Calculated properties

Ga₈Se₇S (P3m1), under biaxial strain of -0.5% in the (0001) plane by PBE+D3(BJ) → volume 23.9 Å³/atom
GeHf₂N₄ (Pm) by optB88-vdW → volume 15.5 Å³/atom
T′-Pr2CuO4 (I4/mmm), at 5 GPa by PET-OMat-S (machine-learned potential) → volume 13.7 Å³/atom [measured: Pr2CuO4 (I4/mmm) at ambient pressure: volume 13.69 Å³/atom (diffraction)]
MnFeNi₆ (P4/mmm), uniaxial strain ε = +1% along [001] by SevenNet-0 (machine-learned potential) → volume 11.2 Å³/atom
MnCoB₂ (Pmn2₁) by CHGNet 0.3.0 (machine-learned potential) → volume 8.0 Å³/atom
hcp indium metal by RPBE → volume 29.4 Å³/atom [measured: In (I4/mmm): volume 26.02 Å³/atom (diffraction)]
Ti₃MoSi₃Ge (Pmm2) by DFT-PBEsol → volume 14.5 Å³/atom
MgZn₇Te₈ (Pm), uniaxial strain ε = +0.8% along [100] by DFT-PBEsol → volume 28.7 Å³/atom